Computed values

Within r2SCAN meta-GGA, the neutral point defect $\mathrm{Rh_{Al}}$ in Al$_{2}$Cu$_{2}$PtRhTi$_{2}$ (P$\bar{4}$m2) (32-atom cell) is found to have a density of electronic states g(E) within roughly 0.4 eV on either side of the Fermi level of 0.591 states/eV per atom.

In the lab, O3SnTa (Pm-3m) shows a volume of 11.68 Å³/atom (diffraction). Within r2SCAN meta-GGA, O$_{3}$SnTa (C2) is found to have a V/N of 17 Å^3/atom.

Within optB86b-vdW, the (100) surface of Al2BP2As (I-4m2) (3.6 Å film) is found to have a valence band maximum below the vacuum level of 5.2 eV.

Within GGA-PBEsol, the point defect $\mathrm{Au_{Zn}}$ in BiCoLa$_{2}$Zn (P4/mmm) (1 in 6) is found to have a density of electronic states g(E) within roughly 0.4 eV on either side of the Fermi level of 0.451 states/eV per atom.

Within PET-OMAD-S (machine-learned potential), a (010)-oriented Al$_{2}$As$_{5}$GaIn$_{2}$ surface (Imm2) (4.1 Å film) is found to have an E$_{surf}$ of 0.6 J/m².

Sn substituting for Al (10-fold site) in LaAl (Cmcm) (1 in 16) was studied in HSE06 hybrid DFT, where its density of electronic states g(E) within roughly 0.4 eV on either side of the Fermi level equals 0.527 states/eV per atom.

A neutral Nb monovacancy (VNb) in HfNbO4 (No. 113) (24-site supercell, all Δμ = 0 relative to the elemental phases) was studied in PET-OMat-S (machine-learned potential), where its ΔE$_{f}$ equals 4.2 eV.

Within GGA-PBEsol, Fe substituting for Mg in LiNbO3-type MgTiO3 (R3c) (1 in 8) is found to have a substitution energy of 4.1 eV.